Calculated properties

MS2 predicts that B27 FeB has a mean density of states in a window of roughly ±0.2 eV centred on E_F of 0.551 states/eV per atom, a spin polarization P close to the Fermi level of -60.23 % and a maximum spin magnetic moment on a single atom of 1.230 Bohr magnetons. As measured, it has an ordered moment of 1.1 μB (for Fe, 4 K, magnetisation). PBEsol gives W3Mo5N8 in P-6m2 (at 8 gigapascals) a mean density of states in a window of roughly ±0.4 eV centred on E_F of 0.372 states/eV per atom. RPBE predicts that InAl5N6 in P3m1 (applied [0001]–[11-20] shear of +3.6%) has a m_e* of 0.41 m_e. SCAN predicts that ZrRu3C in Pm-3m has a volume per atom of 13.3 A^3/atom.